First-principles data

Formula, Symmetry, Case, Functional, Remark, Result, measured
V2TaC2, Immm, -, HSE06, -, Debye temperature from elastic wave velocities 571.6 K, -
Ca2STe, R-3m, -, MS2, -, calculated band gap E_g 1.75 eV, -
NaLaZrO4, P4/nmm, -, r2SCAN, doubtful, reciprocal of the direction-averaged inverse hole effective mass 5.700 mₑ, -
AlInSc4, P-6m2, -, PET-MAD-S 1.6 (machine-learned potential), -, "elastic modulus C44 41.33 GPa; Poisson's ratio from the Hill-averaged bulk and shear moduli 0.227; longitudinal sound speed in the polycrystalline material 5.578 km/s; speed of sound (shear waves, polycrystal) 3.314 km/s; Debye temperature from elastic wave velocities 388.6 K", -
RuHfI4Br2, C2/m, -, rVV10, -, mean atomic volume 33.5 Å³/atom, -
KNi2Se2, I4/mmm, -, PBEsol, doubtful, phonon resistivity ρ_ph perpendicular to c at T = 300 K 86.06 μΩ·cm; phonon-limited resistivity along the c axis at 300 K 213.8 μΩ·cm; dimensionless electron–phonon coupling λ_el-ph 0.920; electron mean free path at 300 K 1.431 nm, "resistivity 350 μΩ cm (polycrystal, 295 K)"
In2Pt3Sr, P6/mmm, cell parameters taken from SrPt3Al2, rev-vdW-DF2, without LO-TO splitting, maximum zone-center phonon frequency (no LO-TO splitting) 320 cm^-1, -
Ag2B, Immm, -, HSE06, -, bulk elastic modulus 115 GPa, -
CrPb2, P6222, -, HSE06, not the ground state, magnetic moment per atom 1.51 μ_B/atom, -
Mg2NiPd, Fm-3m, -, PET-OMat-S (machine-learned potential), -, lowest optical-branch frequency at the BZ center (negative for an imaginary mode) 126.2 cm^-1, -
Zn3Au4, I4/mmm, -, r2SCAN, -, calculated density 14.35 g cm⁻³; avg. NN distance r_NN 2.694 Å; lattice parameter a 3.394 Å; c-axis lattice parameter 19.77 Å; average of the 10 shortest interatomic distances from the Zn site 2.769 Å, -
Pd2VMg, P4/mmm, -, HSE06, -, mean atomic volume 14.6 Å³/atom, -
Cu2Ga2Se3Te, C2, -, LDA, -, lowest optical-branch frequency at the BZ center (negative for an imaginary mode) 63.57 cm^-1, -
Ba2MgIn3, Cm, +1.5% biaxial strain in the (001) plane, SevenNet-l3i5 (machine-learned potential), -, lowest optical-branch frequency at the BZ center (negative for an imaginary mode) 45.75 cm^-1, -
antiperovskite Mg3NBi, -, -, r2SCAN, -, conduction-band effective mass 0.22 mₑ, -
AlGaIn3P5, Cm, 4 GPa, HSE06, -, calculated minimum direct energy gap 2.302 eV, -
RuV2, P4/mmm, -, AM05, -, "near-Fermi-level density of states (DOS, window half-width ≈ 0.2 eV) 0.886 states/eV per atom", -
MgTe (magnesium telluride), R-3m, -1% strain applied along the [11-20] axis, r²SCAN+D3(BJ), -, c-axis lattice parameter 21.34 Å; calculated density 3.858 g cm⁻³; avg. NN distance r_NN 2.774 Å; shortest Mg–neighbor distance in the first coordination shell 2.774 Å; largest Mg–ligand distance in the first coordination shell 2.883 Å; average Poisson strain 0.343 %, "unstrained MgTe (wurtzite, P63mc): density 3.86 g/cm³ (calculated density)"
Ga2Fe2YC, P4/mmm, -, LDA, -, ΔH_f -0.50 eV per atom, -
AlInMgO4, R3m, -, r²SCAN+rVV10, -, ΔH_f -2.77 eV per atom, -
spinel cadmium gallium oxide, Fd-3m, -, DD-RSH-CAM, -, calculated band gap E_g 4.44 eV, "band gap 3.5 eV (powder, diffuse reflectance)"
Be3Fe, P4/mmm, -1.6% strain applied along the [110] axis, PBEsol, not the ground state, lattice parameter a 3.153 Å; c-axis lattice parameter 3.283 Å; calculated density 4.217 g cm⁻³; avg. NN distance r_NN 2.215 Å; shortest Fe–neighbor distance in the first coordination shell 2.215 Å; largest Fe–ligand distance in the first coordination shell 2.276 Å, -
AlLuY2O, P4/mmm, -, MACE-MPA-0 (machine-learned potential), -, Voigt–Reuss–Hill shear modulus 53.10 GPa; Hill-averaged Young's modulus 129.9 GPa; elastic modulus C11 150.4 GPa; elastic modulus C12 41.58 GPa; elastic modulus C13 50.15 GPa; elastic modulus C33 121.0 GPa, -
NaFrTe, P4/nmm, -, r2SCAN, -, low-frequency dielectric constant 8.3, -